First-principles data

compound	symmetry	case	method	remark	result	experiment
zinc blende Si$_{0.5}$Sn$_{0.5}$	-	[111] axis strained by +2%, remaining dimensions unchanged	PET-OMat-S (machine-learned potential)	without LO-TO splitting	top zone-centre optical mode 330 cm⁻¹	-
MgZnHgTe$_{3}$	Imm2	-	PBEsol	-	electron effective mass 0.07 m0	-
Cu3Zn2O5	R-3m	-	MACE-MPA-0 (machine-learned potential)	without LO-TO splitting	top zone-centre optical mode 425 cm⁻¹	-
β-silicon carbide	-	+0.5% (111) biaxial strain	Tersoff (force field)	-	lowest optical phonon frequency at Γ (imaginary shown as negative) 975.4 cm⁻¹	-
rock salt zirconium nitride	-	-	PBE+SOC	-	DOS near E$_{F}$ (about ±0.2 eV) 0.325 states/eV per atom; mean carrier speed at the Fermi energy 10.30 10⁵ m/s	-
CeIrSi$_{3}$	I4mm	-	PBE	-	crystallographic density D$_{x}$ 7.842 g/cm^3; average nearest-neighbour interatomic distance 2.518 Å; lattice parameter a 4.241 Å; lattice constant c 9.809 Å; average distance from the Ce site to its 17 nearest neighbors 3.249 Å	a = 4.247, c = 9.701 Å (polycrystal, 295 K, powder X-ray diffraction)
TaCrH	Amm2	-	PBE	-	DOS near E$_{F}$ (about ±0.2 eV) 0.622 states/eV per atom; mean carrier speed at the Fermi energy 3.728 10⁵ m/s	-
barium aluminum tantalate	P4/mmm	-	HSE06	-	computed E$_{g}$ (direct) 2.588 eV	-
GeBi$_{2}$Sb$_{2}$Te$_{7}$	P$\bar{3}$m1	-	rev-vdW-DF2	-	computed energy band gap 0.2 eV	-
Mg$_{2}$ZnO$_{3}$	Immm	+2% (010) biaxial strain	rigid-ion Morse (force field)	-	elastic strain energy 7.095 meV per atom; direction-averaged in-plane stress σ$_{ip}$ (positive for tension) 5.739 GPa	-
TiO2	Pnma	-	PBE	doubtful	m$_{h}$* (harmonic average over directions) 3.150 m0	TiO2 (anatase, I41/amd): hole mass 0.8 m_e (298 K)
ordered W$_{0.5}$Mo$_{0.5}$Si$_{2}$	P2	+1.5% uniaxial deformation along [100]	PBEsol	-	atomic volume 13 Å³ per atom	-
CsBMo$_{2}$O$_{8}$	P$\bar{3}$m1	-	SevenNet-l3i5 (machine-learned potential)	-	lowest optical phonon frequency at Γ (imaginary shown as negative) -309.5 cm⁻¹	-
MoW$_{3}$S$_{2}$Se$_{6}$	Pm	-	rev-vdW-DF2	-	computed E$_{g}$ (direct) 1.097 eV	-
LaY2ScO6	P3m1	-	revPBE	-	computed energy band gap 3.6 eV	-
VMnFe$_{4}$	P$\bar{6}$m2	-	MACE-MPA-0 (machine-learned potential)	-	lowest optical phonon frequency at Γ (imaginary shown as negative) 39.46 cm⁻¹	-